With HSE06 hybrid DFT, we obtain for garnet-type Ca<sub>3</sub>Sc<sub>2</sub>Ge<sub>3</sub>O<sub>12</sub> a calculated energy gap of 5.50 eV.
With r2SCAN meta-GGA, we obtain for Cu4(SO4)Te (space group P213) a calculated energy gap of 0.71 eV.
With DD-RSH-CAM with spin-orbit coupling, we obtain for potassium indium telluride (K<sub>2</sub>In<sub>2</sub>Te<sub>3</sub>) (space group C2/m, #12) a calculated energy gap of 1.98 eV.
Calculations on inverse spinel MgIn<sub>2</sub>S<sub>4</sub> (space group Imma, #74) with DD-RSH-CAM with spin-orbit coupling yield a calculated energy gap of 2.45 eV.
Calculations on PbTi2SnO6 (space group Amm2) with HSE06 hybrid DFT yield a calculated energy gap of 2.48 eV.
Calculations on RbAu<sub>2</sub>AsS<sub>4</sub> (space group I222, #23) with HSE06 hybrid DFT yield a calculated energy gap of 1.89 eV.
With HSE06 hybrid DFT, we obtain for lithium gallium molybdenum oxide (LiGaMo<sub>2</sub>O<sub>8</sub>) (space group P-1, #2) a calculated energy gap of 5.03 eV.
Calculations on magnesium nickel arsenide (MgNi<sub>5</sub>As<sub>2</sub>) (space group I4/mmm, #139) with r2SCAN meta-GGA yield a calculated energy gap of 0.00 eV.
With r2SCAN+rVV10, we obtain for potassium sulfide (K<sub>2</sub>S<sub>5</sub>) (space group P2<sub>1</sub>2<sub>1</sub>2<sub>1</sub>, #19) a calculated energy gap of 1.92 eV.
With HSE06 hybrid DFT, we obtain for YCuTe2 (space group P3m1) a calculated energy gap of 1.13 eV. Experimentally, YCuTe2 (low-temperature trigonal, P-3m1) has a band gap of 0.6 eV (ceramic).
With r2SCANh, we obtain for BaGa<sub>2</sub>O<sub>3</sub>S (space group Imm2, #44) a calculated energy gap of 4.35 eV.
Calculations on barium titanium niobium oxide (Ba<sub>8</sub>Ti<sub>3</sub>Nb<sub>4</sub>O<sub>24</sub>) (space group P3m1, #156) with TASK yield a calculated energy gap of 2.91 eV.
With HSE06 hybrid DFT, we obtain for Ag<sub>2</sub>CdSiS<sub>4</sub> (space group Pna2<sub>1</sub>, #33) a calculated energy gap of 2.52 eV. Experiment gives Ag2CdSiS4 (Pmn21) a band gap of 2.56 eV (powder, diffuse reflectance).
With HSE06 hybrid DFT, we obtain for Sb2TeS2 (space group R-3m) a calculated energy gap of 1.19 eV.
Calculations on Rb2Ti4O9 (space group C2/m) with r2SCANh yield a calculated energy gap of 4.51 eV.
With HSE06 hybrid DFT, we obtain for Zr7O11N2 (space group P1) a calculated energy gap of 4.60 eV.
Calculations on Sn3SbTe2 (space group Pnma) with HSE06 hybrid DFT yield a calculated energy gap of 0.00 eV.
With DD-r2SCANH with spin-orbit coupling, we obtain for ordered Ga<sub>0.125</sub>Al<sub>0.875</sub>N (space group Cm, #8) a calculated energy gap of 6.20 eV.
Calculations on potassium lead oxide (K<sub>2</sub>Pb<sub>2</sub>O<sub>3</sub>) (space group I2<sub>1</sub>3, #199) with HSE06 hybrid DFT yield a calculated energy gap of 2.26 eV.
Calculations on Bi<sub>2</sub>Ge<sub>3</sub>O<sub>9</sub> (space group P6<sub>3</sub>/m, #176) with DD-r2SCANH with spin-orbit coupling yield a calculated energy gap of 5.49 eV.
With r2SCAN meta-GGA, we obtain for iron gallium boride (Fe<sub>6</sub>Ga<sub>2</sub>B) (space group P-62m, #189) a calculated energy gap of 0.00 eV.
Calculations on Cu<sub>2</sub>ZnSnTe<sub>3</sub>Se (space group Cm, #8) with HSE06 hybrid DFT yield a calculated energy gap of 0.40 eV.
With r2SCAN meta-GGA, we obtain for Zr2FeNi6 (space group C2/m) a calculated energy gap of 0.00 eV.
Calculations on Nb3S4 (space group P63/m) with r2SCAN meta-GGA yield a calculated energy gap of 0.00 eV. In the lab, it shows a band gap of 0 eV (a metal, no gap).
With DD-r2SCANH with spin-orbit coupling, we obtain for Nb<sub>2</sub>SbS<sub>10</sub> (space group P2<sub>1</sub>2<sub>1</sub>2, #18) a calculated energy gap of 2.27 eV.
With G0W0 with spin-orbit coupling, we obtain for delafossite LuAgO<sub>2</sub> (space group R-3m, #166) a calculated energy gap of 3.93 eV.
With HSE06 hybrid DFT, we obtain for PdP2O6 (space group Pmna) a calculated energy gap of 3.99 eV.
Calculations on NaSr4B3N6 (space group Im-3m) with HSE06 hybrid DFT yield a calculated energy gap of 3.11 eV.
With HSE06 hybrid DFT, we obtain for lithium cadmium titanium oxide (Li<sub>2</sub>CdTiO<sub>4</sub>) (space group Pmn2<sub>1</sub>, #31) a calculated energy gap of 4.77 eV.
With HSE06+D3, we obtain for Ca<sub>3</sub>AsP<sub>2</sub> (space group P-62m, #189) a calculated energy gap of 0.90 eV.
Calculations on Ba<sub>2</sub>Zn<sub>3</sub>Al intermetallic (space group P-6m2, #187) with r2SCAN meta-GGA yield a calculated energy gap of 0.00 eV.
Calculations on alpha-AlAsO<sub>4</sub> with DD-r2SCANH with spin-orbit coupling yield a calculated energy gap of 8.83 eV.